Computed values

We ran SevenNet-0 (machine-learned potential) on Na2NbO6Ta [R3] and found that its bulk modulus K is 111 GPa. We ran RPBE+D3 on a 2D sheet of SiS2 (silicon disulfide) [P42/nmc] (2-layer) and found that its electron affinity is 3.9 eV. When a neutral O interstitial in Pd [Fm-3m] (27-atom cell) is calculated with GGA-PBE (remark: doubtful), the electronic DOS in a window of about ±0.4 eV centered on the Fermi energy is 1.474 states/eV per atom. We ran revPBE+D3(BJ) on In3Lu [Pm-3m] (remark: doubtful: it includes the strain energy of another functional's geometry) and found that its ΔH_f is -0.4 eV atom⁻¹. When a neutral nickel vacancy (V_Ni) in CdI2-type nickel dioxide (supercell of 27 atoms, under nickel-rich conditions) is calculated with WC (remark: doubtful: it includes the strain energy of another functional's geometry), the E_f is 6.6 eV. When the (001) surface of AlPO4 [P21] (4.5 Å film) is calculated with SevenNet-l3i5 (machine-learned potential), the E_surf is 0.4 J m-2. We ran rev-vdW-DF2 on CN2Ti3 (010) [Cmmm] (12.7 Å slab) (remark: doubtful: it includes the strain energy of another functional's geometry) and found that its E_surf is 1.8 J m-2. When galena (PbS) [Fm-3m] is calculated with PET-MAD-S 1.6 (machine-learned potential), the atomic volume is 27 A^3/atom. Measurements on it find a volume of 26.15 Å³/atom (diffraction). When AsW (10-10) [P63mc] (10.5 Å slab) is calculated with LDA (remark: doubtful: it includes the strain energy of another functional's geometry), the E_surf is -0.2 J m-2. When a sheet of H4CdZnO4 [P2/m] (2 layers) is calculated with r²SCAN, the ionization energy is 4.3 eV. When a neutral gallium vacancy (V_Ga) (site 4 of 4) in AlGa2N3 [Cm] (cell size N_atoms = 24) is calculated with GGA-PBEsol, the net spin magnetisation per cell is 2.976 μ_B and the largest on-site spin moment is 0.486 μ_B. When a neutral N vacancy (site 2 of 2) in a sheet of Ti2N2FBr (24-atom cell) is calculated with LDA (remark: doubtful), the net spin magnetisation per cell is 0.156 μ_B and the largest on-site spin moment is 0.030 μ_B. We ran HSE06 on ClNZn2 (010) [Pna21] (10.9 Å slab) and found that its electron affinity is 3.6 eV. We ran LDA on In6N5P (10-10) [P31m] (5.5 Å slab) and found that its electron affinity is 4.8 eV. We ran SCAN on zinc substituting for aluminum (Zn_Al) (site 2 of 2) in AlNb [Cmmm] (dopant: Zn, 16.7%) and found that its electronic DOS in a window of about ±0.4 eV centered on the Fermi energy is 0.475 states/eV per atom. When the (110) surface of AlSb [F-43m] (11.0 Å film) is calculated with SCAN, the ionization energy is 5.1 eV. Experiment gives it an ionisation energy of 5.22 eV ((110) face). We ran GGA-PBEsol on a thin film exposing the (001) face of Sn (tin) (ca. 9 Å thick) and found that its lattice parameter along the a axis is 5.816 angstrom, its mean NN distance is 2.964 angstrom and its thickness d from the bottommost to the topmost atom is 7.267 angstrom. When a (11-20) slab of PdSe (palladium(II) selenide) [P63/mmc] (3.8 Å slab) is calculated with LDA, the vacuum work function is 4.9 eV. We ran r²SCAN on AuITe [P21/c] and found that its lattice parameter along the a axis is 7.662 angstrom, its cell length b is 7.834 angstrom, its c lattice constant is 7.294 angstrom, its crystal density is 7.120 g/cm3, its mean NN distance is 2.668 angstrom and its conventional unit-cell parameter β is 105.8 degrees. In experiments on it, a = 7.313, b = 7.624, c = 7.255 Å (crystal structure determination, on the paper's own axes). We ran GGA-PBEsol on lanthanum substituting for scandium (La_Sc) in AgP2S6Sc [P-31c] (site fraction 1/4) (remark: doubtful: it includes the strain energy of another functional's geometry) and found that its substitutional energy is 0.1 eV. We ran GGA-PBEsol on neutral phosphorus on the gallium site (P_Ga) in AsGaIn3P3 [R3m] (32-atom supercell, elemental reference states) and found that its E_f is 2.0 eV. When AgAu2 (11-20) [P-3m1] (7.2 Å slab) is calculated with EAM (force field), the E_surf is 1.1 J m-2. When a neutral N vacancy (site 3 of 4) in Ga3AlN4 [Pm] (32-atom cell) is calculated with GGA-PBEsol, the average outward displacement of the defect's nearest neighbors is -0.052 angstrom and the maximum host-atom displacement is 0.146 angstrom. We ran LDA on a (110) slab of GaPO4 (gallium phosphate) [C2221] (9.7 Å slab) and found that its calculated lowest direct band-gap energy E_dir is 4.024 eV. In the lab, bulk GaPO4 (P3121) shows a band gap of 7.1 eV. When a neutral aluminum interstitial (Al_i) in wurtzite aluminum phosphide (cell size N_atoms = 36) is calculated with r²SCAN, the calculated widest band gap in the vicinity of the Fermi level is 0.767 eV and the calculated HOMO-LUMO energy gap ΔE_HL is 0.000 eV. In the lab, undoped AlP (zincblende, F-43m) shows a band gap of 2.45 eV (298 K, indirect). We ran GGA-PBEsol on As substituting for Sn (site 2 of 2) in SnGe4 [Cm] (1 in 6) and found that its substitutional energy is 0.3 eV. We ran PBE0@PBE on the (001) surface of GeSiO4 [P21] (21.1 Å film) and found that its electron affinity is 4.3 eV. We ran PET-MAD-S 1.6 (machine-learned potential) on GeP2Si (010) [Cm] (3.5 Å slab) and found that its E_surf is 0.5 J m-2. When Al2GaIn2P5 [Pm] is calculated with MACE-MPA-0+D3(BJ) (machine-learned potential), the ΔH_f is -0.4 eV atom⁻¹. We ran vdW-DF-C09 on AlB5N6 [P-62m] (remark: doubtful: it includes the strain energy of another functional's geometry) and found that its E_mix (ref. BN and AlN, both P-6m2) is 163.9 meV per atom. We ran GGA-PBEsol on Ga2GeO7Si [Cm] and found that its atomic volume is 11 A^3/atom. We ran GGA-PBEsol on the (10-10) surface of lonsdaleite (C) [P63/mmc] (10.8 Å film, hydrogen-capped) and found that its surface energy referenced to the bulk and molecular H2 is -0.645 J m-2.